First-principles data

[PBE+D3] Cs₂Sn₂Cl₃Br₃ [#47]: energy of formation = -1.56 eV per atom
[PET-MAD-S 1.6 (machine-learned potential)] Sn₂Si₃CGe₄ [#160]: shear modulus (Hill average) = 30.43 GPa, Young's modulus (Hill average) = 80.06 GPa, elastic constant C11 = 103.9 GPa, elastic constant C12 = 56.51 GPa, elastic constant C13 = 43.65 GPa, elastic constant C33 = 162.1 GPa
[MACE-MPA-0 (machine-learned potential)] Ti4In2SiO [P-3m1]: volume = 16.1 Å³ per atom
[PBEsol] K₃Br₂I [#187], same cell size and shape as Tl₃Br₂I: lowest optical phonon at the zone centre (negative if imaginary) = 45.93 cm⁻¹, mean electronic relative permittivity = 2.785, long-wavelength refractive index (mean over directions) = 1.669, birefringence (extraordinary less ordinary index) = 0.009
[PBE] Zn2SiO4 [I-42d], -1% biaxial strain in the (001) plane: strain normal to the (001) plane = 1.349 %
[revTPSS] RbLaCuO₃ [#44], P = 6 GPa: calculated band gap = 0.00 eV
[PBE+D3] Au₃In₂ [#164], -1% isotropic strain within the (0001) plane: density of states within about 0.2 eV of the Fermi level = 0.295 states/eV per atom
[PBE] VW₄Si₁₀ [#139], P = 8 GPa: density of states within about 0.4 eV of the Fermi level = 0.203 states/eV per atom
[PBEsol] Al₂InGaO₆ [#146]: lattice constant a = 5.035 Å, lattice constant c = 13.43 Å, density = 5.654 g/cm³, mean distance to the nearest neighbour = 1.922 Å, shortest distance from Al to its first shell of neighbours = 1.889 Å, longest distance from Al to its first shell of neighbours = 2.008 Å
[LDA] Ti₃TaCo₁₂ [#166], +1.2% isotropic strain within the (0001) plane: strain normal to the (0001) plane = -0.658 %
[GW (G0W0 from PBE)] YTaO₄ [#115]: calculated smallest direct gap = 4.019 eV [experimental value: YTaO4 (C2/c): optical gap 5.0 eV (single crystal, absorption edge from Tauc plots of polarized transmittance)]
[LDA (VWN)] PbBr₂ [#164] (remark: doubtful: it includes the strain energy of another functional's geometry): energy relative to the R-3m (form 1) structure = 0.080 meV/atom
[PET-OMAD-S (machine-learned potential)] GeTaCSn [#156]: elastic constant C44 = 22.77 GPa, Poisson's ratio (Hill average) = 0.386, longitudinal speed of sound in a polycrystal = 4.009 km/s, transverse speed of sound in a polycrystal = 1.729 km/s, elastic Debye temperature = 222.1 K
[MACE-MPA-0 (machine-learned potential)] L12 Pt3Sn [Pm-3m], at 2.5 GPa: lowest optical phonon at the zone centre (negative if imaginary) = 85.35 cm⁻¹
[rigid-ion Morse (force field)] cubic SrSnO₃ [#221] (remark: without LO-TO splitting): top optical phonon = 722 cm⁻¹
[rev-vdW-DF2] Sn₄Si₄C₅Ge₃ [#156], P = 6 GPa: density of states within about 0.4 eV of the Fermi level = 0.166 states/eV per atom